Computed values

DFT (r2SCAN) predicts that Sn7S2Se2Te3 [C2/m] has an E_f of -0.33 eV atom⁻¹.
DFT (r2SCAN) gives Sr₂SnS₃ [Immm] a volume of 26.8 Å3/atom.
PBEsol+DMFT gives NbCo₄Al [F4̄3m] a highest long-lived on-site d-electron moment in the paramagnetic (PM) phase of 0.249 Bohr magnetons, a maximum equal-time d-shell moment of 1.743 Bohr magnetons and a QP mass enhancement of 1.457.
DFT-PBEsol gives Co₄NiAg₃ [R3̄m] a volume of 12.9 Å3/atom.
DFT (r2SCAN) gives CoAu₄Cu₃ [Pmmm] an E_f of 0.03 eV atom⁻¹.
DFT (r2SCAN) predicts that Pd₆NiBi [P4/mmm] (+2% uniaxial strain along [001], other dimensions held) has a net magnetic moment μ of 0.26 μ_B/atom.
DFT (r2SCAN) predicts that PtTe₂ [P3̄m1] has a computed band gap of 0.00 eV. Experiment gives PtTe2 (1T monolayer, P-3m1) a band gap of 0.51 eV (monolayer, film, scanning tunneling spectroscopy).
rVV10 predicts that C₂H₃N [Cmc2₁] (at 3 GPa) has a hole effective mass (harmonic mean over directions) of 1.405 m0.
WC gives CrFe₃ [P6̄m2] a DOS near E_F (about ±0.2 eV) of 1.344 states/eV per atom, a mean Fermi velocity ⟨v_F⟩ of 2.677 10⁵ m/s and a ΔE (vs. R3̄m phase) of -0.37 meV/atom.
MS-PBEl gives Pt2Mo-type VNi2 [Immm] (+3% shear strain between [010] and [100]) a DOS near E_F (about ±0.2 eV) of 0.827 states/eV per atom and a mean Fermi velocity ⟨v_F⟩ of 3.582 10⁵ m/s.
hybrid DFT (HSE06) gives Ag₄Sn [C2/m] a volume of 18.8 Å3/atom.
PBEsol+DMFT gives Co₃GaAl₂ [I4/mmm] (I4/mmm order with 67% unlike pairs) a highest long-lived on-site d-electron moment in the paramagnetic (PM) phase of 0.169 Bohr magnetons, a maximum equal-time d-shell moment of 1.340 Bohr magnetons and a QP mass enhancement of 1.420.
DFT-PBEsol predicts that AlIn₂N₂P [Imm2] has an elastic Debye temperature θ_D of 408.9 K.
AM05 gives Sr₄AuZn₃ [Pmm2] (remark: doubtful: it includes the strain energy of another functional's geometry) an E_f of -0.28 eV atom⁻¹.
DFT-PBEsol gives ZnLuAlTe₄ [I4̄] a lattice constant a of 6.388 Å, a unit-cell edge length c of 11.41 Å, a ρ of 5.547 g/cc and an average nearest-neighbor distance ⟨d_NN⟩ of 2.667 Å.
DFT (r2SCAN) predicts that Mn₂Ni₃ [R3̄m] (-2.4% biaxial strain in the (10-10) plane) (remark: doubtful) has a DOS near E_F (about ±0.2 eV) of 1.191 states/eV per atom and a maximum local spin moment of 1.694 Bohr magnetons.